When BaPbZr$_2$O$_6$ in Pmm2 is calculated with DFT-PBE, the hole conductivity effective mass (directional harmonic mean) is 0.716 mₑ. We ran DFT-PBE on HfZr$_2$SiO$_8$ in Pmm2 and found that its volume per atom is 11 Å^3/atom. We ran DFT-PBE on Mn$_2$NiCd in P4/mmm and found that its volume per atom is 15 Å^3/atom. We ran optB88-vdW on SnS2 in Pa-3 and found that its volume per atom is 22 Å^3/atom. When NbWO$_5$ in Amm2 is calculated with CHGNet 0.3.0 (machine-learned potential), the volume per atom is 14 Å^3/atom. When B2 TiPt is calculated with WC, the DOS near E$_F$ (about ±0.2 eV) is 1.350 states/eV per atom and the Fermi-surface average of v$_F$ is 4.095 10⁵ m/s. We ran BKS (force field) on coesite (silicon dioxide) and found that its volume per atom is 12 Å^3/atom. When it is measured, the volume is 12.71 Å³/atom (diffraction). We ran MACE-MPA-0 (machine-learned potential) on ordered Ge$_{0.5}$Si$_2$Sn$_{0.5}$C$_2$ in Imm2 and found that its enthalpy of formation is 0.1 eV/atom. When Ga$_2$Al$_2$NSb$_3$ in P$\bar{4}$m2 is calculated with DFT-PBEsol, the volume per atom is 24 Å^3/atom. When ordered Ca$_{0.5}$Ba$_{0.5}$ZrO$_3$ in P4mm is calculated with SevenNet-l3i5 (machine-learned potential), the enthalpy of formation is -3.2 eV/atom. We ran DFT-PBEsol on CaAgZn in C2/m (+0.75% biaxial strain in the (001) plane) and found that its calculated E$_g$ is 0.0 eV. When ordered GaSe$_{0.5}$S$_{0.5}$ in P$\bar{3}$m1 is calculated with PBE+D3(BJ), the lowest optical-branch frequency at the BZ center (negative for an imaginary mode) is 23.64 cm^-1. We ran DFT-PBE on CoAgBi4 in P21/c and found that its density is 10.51 g/cm^3, its mean NN distance is 2.646 angstrom, its cell parameter a is 6.913 angstrom, its b-axis length is 6.897 angstrom, its lattice parameter c is 6.659 angstrom and its angle β between the conventional lattice vectors a and c is 93.47 degrees. We ran DFT-PBE on 10H-zinc(II) sulfide (started as P63mc (form 1)) and found that its cell parameter a is 3.846 angstrom, its lattice parameter c is 31.42 angstrom, its density is 4.019 g/cm^3, its mean NN distance is 2.356 angstrom and its minimum nearest-neighbour distance for Zn is 2.355 angstrom. Experiment gives it a = 3.824, c = 31.2 Å (wurtzite 10H). Experiment gives ZnS (wurtzite, P63mc) a density of 4.075 g/cm³. When Ru5Ir3Ag2 in Cmmm is calculated with PET-OMat-S (machine-learned potential) (remark: without LO-TO splitting), the ω$_{max}$(Γ) is 216 cm^-1. When Mo$_2$Pd$_3$ in Cmcm is calculated with PET-OMAD-S (machine-learned potential), the arithmetic mean of the Voigt and Reuss shear moduli is 92.01 GPa, the polycrystalline Young's modulus (Hill) is 244.7 GPa, the frequency of the highest optical mode at Γ in the computed cell is 225.1 cm^-1, the Poisson's ratio (Voigt–Reuss–Hill average) is 0.329, the longitudinal acoustic velocity (polycrystalline average) is 5.589 km s⁻¹ and the polycrystalline transverse sound velocity is 2.819 km s⁻¹.